{"formula": "Ca7TiN6", "sg": "Ibam", "xc": "r2SCAN meta-GGA", "electron DOS effective mass [m₀]": 0.54, "effective density of states for electrons at T = 300 K [cm^-3]": 1e+19, "splitting between the lowest and second-lowest conduction bands [eV]": 0.77, "effective mass (holes) [m₀]": 2.1, "valence-band density-of-states effective mass [m₀]": 2.2, "N_v at 300 K [cm^-3]": 8.1e+19}
{"formula": "Ag3IrF6", "sg": "P21/c, No. 14", "xc": "r2SCAN meta-GGA", "B/G": 10.2, "longitudinal sound velocity [km s⁻¹]": 2.90, "transverse sound velocity [km s⁻¹]": 0.85, "mean sound velocity v_m [km s⁻¹]": 0.97, "θ_D [K]": 120, "κ_L,min [W/(m K)]": 0.44}
{"formula": "Ga5As2PS3", "sg": "Pmm2", "xc": "r2SCAN meta-GGA", "formation energy from the elements [eV atom⁻¹]": -0.61}
{"formula": "CaCu5", "sg": "R32, No. 155", "xc": "r2SCAN meta-GGA", "B_0 [GPa]": 90}
{"formula": "Sc5RhAu4", "sg": "P4/mmm, No. 123", "xc": "r2SCAN meta-GGA", "n(Sc 3d) per atom summed over filled states": 1.8, "centroid of the occupied Sc 3d PDOS (E_F = 0) [eV]": -2.50, "n(Rh 4d) per atom summed over filled states": 8.5, "centroid of the occupied Rh 4d PDOS (E_F = 0) [eV]": -2.81, "n(Au 5d) per atom summed over filled states": 9.6, "centroid of the occupied Au 5d PDOS (E_F = 0) [eV]": -5.24}
{"formula": "LiH2F3", "sg": "Pnma", "xc": "r²SCAN+rVV10", "in-plane electron mass [m₀]": 0.66, "electron DOS effective mass [m₀]": 0.66, "effective density of states for electrons at T = 300 K [cm^-3]": 1.3e+19, "splitting between the lowest and second-lowest conduction bands [eV]": 1.15, "effective mass (holes) [m₀]": 4.8, "in-plane hole effective mass [m₀]": 3.7}
{"formula": "FrPaF6", "sg": "R-3, No. 148", "xc": "r2SCAN meta-GGA", "V/N [Å3/atom]": 20.3}
{"formula": "LaCo2Zn5", "sg": "Immm, No. 71", "xc": "r2SCAN meta-GGA", "imaginary dielectric function ε_2 (interband only) at 3 eV": 10, "imaginary dielectric function ε_2 (interband only) at 5 eV": 7.0}
{"formula": "CrTi2F9", "sg": "C2, No. 5", "xc": "r²SCAN+U", "ρ_calc [g cm⁻³]": 2.98}
{"formula": "CaCr2O6", "sg": "C2/m", "xc": "r²SCAN+U", "electron band mass [m₀]": 5.20}
{"formula": "LiCa2RuO6", "sg": "P21/c, No. 14", "xc": "r2SCAN meta-GGA", "maximum ρλ over the transport axes [×10⁻¹⁶ Ω m²]": 52.2, "charge-current spin polarization P_j [%]": 100}
{"formula": "CaIrZnGe", "sg": "R3m, No. 160", "xc": "r2SCAN meta-GGA", "average QTAIM atomic volume of Ca [Å³]": 14.5, "average QTAIM atomic volume of Ir [Å³]": 27.4, "average QTAIM atomic volume of Zn [Å³]": 18.9, "average QTAIM atomic volume of Ge [Å³]": 20.0}
{"formula": "Co2NbGa", "sg": "Fm-3m, No. 225", "xc": "r2SCAN meta-GGA", "net magnetic moment μ [μB per atom]": 0.50, "experimental value": "saturation moment per atom = 0.4525 μB (5 K, SQUID magnetometry)"}
{"formula": "Ca2Mn3O8", "sg": "C2/m, No. 12", "xc": "r²SCAN+U", "net magnetic moment μ [μB per atom]": 0.69}
{"formula": "Ti6IrPd5", "sg": "Immm, No. 71", "xc": "r2SCAN meta-GGA", "average QTAIM atomic volume of Ti [Å³]": 10.4, "average QTAIM atomic volume of Ir [Å³]": 22.7, "average QTAIM atomic volume of Pd [Å³]": 19.8}
{"formula": "Sc2MgAg", "sg": "P4/mmm, No. 123", "xc": "r2SCAN meta-GGA", "width of the hyperbolic frequency range [eV]": 0.00, "average interband contribution to Im(ε) in the 800–2500 nm range": 25}